{"formula": "As2 B2 Ga1 P1", "sg": "P3m1", "xc": "r²SCAN", "E_f [eV per atom]": -0.1}
{"formula": "Ba2CaV3O9", "sg": "C2/m", "xc": "PBE+U", "lattice constant a [Å]": 9.925, "cell length b [Å]": 5.723, "lattice constant c [Å]": 14.62, "β (conventional cell) [degrees]": 101.1}
{"formula": "HgZn2STe2", "sg": "P3m1", "xc": "r²SCAN", "C44 [GPa]": 18.49, "Voigt-Reuss-Hill Poisson ratio ν_VRH": 0.328, "longitudinal sound velocity v_l (polycrystalline) [km/s]": 3.481, "polycrystalline shear wave velocity [km/s]": 1.760, "Debye temperature from elastic wave velocities [K]": 194.7}
{"formula": "HfWN2", "sg": "P-6", "case": "+2.4% biaxial strain in the (0001) plane", "xc": "PBE", "remark": "doubtful", "strain energy E_s [meV/atom]": 23.99}
{"formula": "Al1 B1 N1 P1", "sg": "P-6m2", "case": "+1% [11-20] uniaxial strain", "xc": "HSE06@PBE", "calculated lowest direct bandgap [eV]": 0.807}
{"formula": "ordered TaSi0.5Ge0.5", "sg": "Pmmm", "case": "3 GPa", "xc": "MACE-MPA-0 (machine-learned potential)", "volume per atom [Å³/atom]": 16}
{"formula": "Al2 As1 Ga1 Sb2", "sg": "P3m1", "xc": "PBEsol", "lattice constant a [Å]": 4.250, "lattice constant c [Å]": 10.41, "ρ_calc [g/cm^3]": 4.509, "average nearest-neighbor distance [Å]": 2.563}
{"formula": "manganese arsenide (MnAs)", "sg": "P63/mmc", "lab value": "MnAs (Pnma): volume 16.73 Å³/atom (diffraction)", "xc": "r²SCAN", "remark": "doubtful", "volume per atom [Å³/atom]": 17}